Calculated properties

HSE06+D3 run on WMoS4 [No. 59] finished: calculated band gap = 1.57 eV [experimental value: WMoS4 (alloy, P63/mmc): band gap 1.4 eV (photoluminescence at ambient conditions)]